First-principles data

AlGa₂InP₄ [P4̄2m], +1% biaxial strain in the (001) plane by PET-OMAD-S+D3(BJ) (machine-learned potential) -> energy relative to the unstrained cell 1.348 meV/atom, mean in-plane stress, positive in tension 1.028 GPa
ZnSrBaSb₂ [Cmc2₁] by GGA-PBEsol -> calculated band gap 0.2 eV
SnCuZr₂ [P4/mmm] by GGA-PBEsol -> elastic Debye temperature 281.1 K
cobalt(II) orthovanadate [P1̄] by r²SCAN -> formation energy -1.9 eV per atom
Ga₂Mn₂La [I4/mmm] by PBEsol+DMFT (remark: not the ground state) -> largest lasting moment of a d shell in the paramagnet 3.587 μB, largest instantaneous moment of a d shell 3.731 μB
Zn₃CdS₃Te [P3m1] by r²SCAN -> formation energy -0.8 eV per atom
InCu₂Rh [P4/mmm] by GGA-PBEsol -> formation energy -0.2 eV per atom
Rb2Sc2F4Br3Cl [I4mm] by DFT-LDA -> volume 23 Å³ per atom
AlIn₃PAs₃ [R3m] by r2SCAN0 -> calculated smallest direct gap 2.041 eV
Pd₃Zr [Pm3̄m] by EAM (force field) -> volume 17 Å³ per atom [lab value: Pd3Zr (P63/mmc): volume 15.74 Å³/atom (diffraction)]
Pd₂CuV [I4̄m2] by r²SCAN -> density of states within about 0.2 eV of the Fermi level 0.614 states/eV per atom, mean Fermi velocity 3.783 10⁵ m/s, spin polarisation near the Fermi level 58.48 %, largest spin moment on one atom 1.646 μB
Nb₃Ta₂Ti [P4/mmm] by r²SCAN -> volume 18 Å³ per atom
NiMg₂O₃ [Immm], -1.5% uniaxial strain along [100], other dimensions held by r²SCAN -> net magnetic moment 0.0 μB per atom
zirconium disilicide [Cmcm], at 9 GPa by GGA-PBEsol -> volume 15 Å³ per atom [lab value: ZrSi2 (Cmcm) at ambient pressure: volume 16.79 Å³/atom (diffraction)]
Pd₂K₄S₃O₃ [Cm] by GGA-PBEsol -> bulk modulus 38 GPa
Ta2FeCoPt4 [Cmmm], on the lattice of Ta2FeCoNi4 by GGA-PBEsol -> net magnetic moment 0.3 μB per atom
HfNa₂Cl₄Br₂ [I4/m] by optB88-vdW (remark: doubtful) -> hole mass (harmonic mean over directions) 2.083 m_e
cubic antiperovskite SnCa₃O, -4.5% uniaxial strain along [111], other dimensions held by CHGNet 0.3.0 (machine-learned potential) -> energy relative to the unstrained cell 13.87 meV/atom, uniaxial stress, positive in tension -4.619 GPa
AuFe₄Hf [F4̄3m] by GGA-PBEsol (remark: without LO-TO splitting) -> highest zone-center phonon frequency 326 cm⁻¹
potassium diiodoaurate(I) [P6₃/mmc] by MS0 (remark: doubtful) -> hole mass (harmonic mean over directions) 1.506 m_e
Ga4AlP4As [I-4m2] by r²SCAN -> formation energy -0.6 eV per atom
ReRb₂CsO₄ [I4̄] by r²SCAN -> hole mass (harmonic mean over directions) 3.939 m_e
Mg₅HgS₃Se₃ [P3m1] by HSE -> volume 25 Å³ per atom
ordered MoS₀.₅Te₁.₅ [P3̄m1], -3% biaxial strain in the (0001) plane, other dimensions held by BEEF-vdW -> energy relative to the unstrained cell 24.49 meV/atom, mean in-plane stress, positive in tension -5.447 GPa